Calculated properties

Q: What does SevenNet-l3i5 (machine-learned potential) give for trigonal Hf2AlC3 (P-3m1, no. 164) (remark: without LO-TO splitting)?
A: The highest phonon wavenumber at q = 0 (without LO–TO splitting) is 663 cm-1.

Task: estimate the SCAN result for double perovskite Ba2CaMoO6 ((001) plane strained biaxially by -1.5%).
Answer: strain-induced change in total energy 6.460 meV atom⁻¹ and average in-plane stress (σxx + σyy)/2 (tensile > 0) -4.461 GPa

Task: estimate the DFT (PBE) result for wurtzite AlN (P63mc, no. 186) ((0001) plane strained biaxially by +0.5%).
Answer: volume 10.8 Å³ per atom
Experimentally, unstrained AlN (P63mc) has a volume of 10.43 Å³/atom (diffraction).

Q: What does DFT (PBEsol) give for NaVO2 (C2/m)?
A: The shortest center-to-vertex distance in the Na coordination polyhedron is 2.320 Å and the d_max from Na to its first coordination shell is 2.321 Å.

Task: estimate the DFT (PBE) result for CuPt-ordered InGaP2 (R3m).
Answer: volume 23.7 Å³ per atom

Task: estimate the DFT-LDA result for infinite-layer CaCuO2.
Answer: volume 11.2 Å³ per atom

Task: estimate the PET-OMat-S (machine-learned potential) result for cubic Li2MgZnH6 (Fm-3m, no. 225).
Answer: volume 9.9 Å³ per atom

Task: estimate the GW (G0W0@PBE) result for Ti2N2O (Cmc21) (-1.5% uniaxial strain along [100]).
Answer: computed VBM–CBM gap 3.41 eV

Q: What does DFT-LDA give for cubic SnTe?
A: The B0 is 51 GPa.
Experimentally, SnTe (Fm-3m) has a bulk modulus of 37.8 GPa (isotropic average of measured elastic constants).

Q: What does DFT-LDA give for orthorhombic CoAuAg2 (Pmm2, no. 25) (remark: doubtful)?
A: The mean Fermi velocity ⟨vF⟩ is 2.434 10⁵ m/s.

Task: estimate the PW91 result for antiperovskite MgCo3C (Pm-3m).
Answer: total magnetic moment per atom 0.21 μB per atom

Task: estimate the DFT (PBEsol) result for hexagonal TaInS2 (P-6m2, no. 187) (+1% [1-100] uniaxial strain).
Answer: volume 20.3 Å³ per atom

Q: What does LAK give for α-AlAsO4?
A: The effective mass of electrons is 0.47 m_e.

Task: estimate the PBE+D3(BJ) result for Sn4S5Se3 (P3m1) (+2% biaxial strain in the (0001) plane).
Answer: computed VBM–CBM gap 0.42 eV
When unstrained SnS1.25Se0.75 (alloy, P-3m1) is measured, the optical gap is 1.71 eV (300 K, piezoreflectance).

Q: What does PBE+D4 give for orthorhombic InGa3AlSb5 (Imm2, no. 44) ((001) plane strained biaxially by -1.2%) (remark: doubtful: the gap is so narrow that the bands may be crossed or inverted)?
A: The computed VBM–CBM gap is 0.12 eV.

Q: What does PET-OMat-S (machine-learned potential) give for orthorhombic Hg3SSeTe (Imm2, no. 44)?
A: The B0 is 40 GPa.